First-principles data

Q: What does PBE0@PBE give for GaAl<sub>2</sub>BP<sub>4</sub> (P3m1, #156)?
A: The theoretical smallest valence-to-conduction band gap at the same k-point is 2.178 eV.

Q: What does GGA-PBEsol give for AlGa<sub>3</sub>P<sub>4</sub> (P-43m, #215) ((001) biaxial strain, ε = +2.4%)?
A: The theoretical smallest valence-to-conduction band gap at the same k-point is 1.235 eV.

Task: estimate the GGA-PBE result for Hf2ZrSiO8 (Pmm2).
Answer: theoretical smallest valence-to-conduction band gap at the same k-point 1.809 eV

Task: estimate the LAK result for MgH<sub>2</sub>MoO<sub>5</sub> (P-1, #2) (ε_[001] = +2%, uniaxial).
Answer: theoretical smallest valence-to-conduction band gap at the same k-point 4.572 eV

Task: estimate the HSE06@PBE result for CsRbLi<sub>4</sub>I<sub>6</sub> (C2/m, #12).
Answer: theoretical smallest valence-to-conduction band gap at the same k-point 4.462 eV

Q: What does TPSS give for Ca<sub>2</sub>PH (P-6m2, #187) (under an applied pressure of 6 GPa)?
A: The theoretical smallest valence-to-conduction band gap at the same k-point is 1.874 eV.

Q: What does vdW-DF-cx give for Zr3Si3N8 (P-6)?
A: The theoretical smallest valence-to-conduction band gap at the same k-point is 2.087 eV.

Q: What does GGA-PBE give for K5NaTe3 (P-62m)?
A: The theoretical smallest valence-to-conduction band gap at the same k-point is 1.115 eV.

Task: estimate the HSE06@PBE result for GaAlO3 (Cm) (+1% biaxial strain in the (001) plane).
Answer: theoretical smallest valence-to-conduction band gap at the same k-point 4.708 eV
When GaAlO3 (alloy, R-3c) is measured, the band gap is 6.45 eV (film, XPS energy-loss onset).

Q: What does GW (G0W0@PBE) give for tetragonal BiOCl (P4/nmm) (at 4 GPa)?
A: The theoretical smallest valence-to-conduction band gap at the same k-point is 3.710 eV.
As measured, BiOCl (P4/nmm) at ambient pressure has a smallest direct gap of 3.5 eV (298 K, optical absorption).

Q: What does GW (G0W0@PBE) give for gallium(III) nitride ((0001) biaxial strain, ε = +3%)?
A: The theoretical smallest valence-to-conduction band gap at the same k-point is 2.041 eV.
As measured, unstrained GaN (wurtzite, P63mc) has a band gap of 3.4 eV (optical).

Task: estimate the GGA-PBEsol result for AgLi<sub>2</sub>CuS<sub>2</sub> (P-6m2, #187) (under an applied pressure of 8 GPa) (remark: doubtful: the gap is so narrow that the bands may be crossed or inverted).
Answer: theoretical smallest valence-to-conduction band gap at the same k-point 0.070 eV

Task: estimate the r²SCAN result for yttrium orthoaluminate (I4/mcm, #140).
Answer: theoretical smallest valence-to-conduction band gap at the same k-point 4.247 eV

Q: What does HSE06@PBE give for a 2D slab of SnPbSSe (biaxially strained in plane by -0.75%)?
A: The theoretical smallest valence-to-conduction band gap at the same k-point is 1.781 eV.

Task: estimate the HSE06@PBE result for La<sub>2</sub>YLuO<sub>6</sub> (P3m1, #156) (ε_[0001] = -0.5%, uniaxial).
Answer: theoretical smallest valence-to-conduction band gap at the same k-point 6.150 eV

Q: What does HSE06@PBE give for Ag<sub>4</sub>FCl<sub>3</sub> (P4/mmm, #123) ((110) biaxial strain, ε = +1%)?
A: The theoretical smallest valence-to-conduction band gap at the same k-point is 3.654 eV.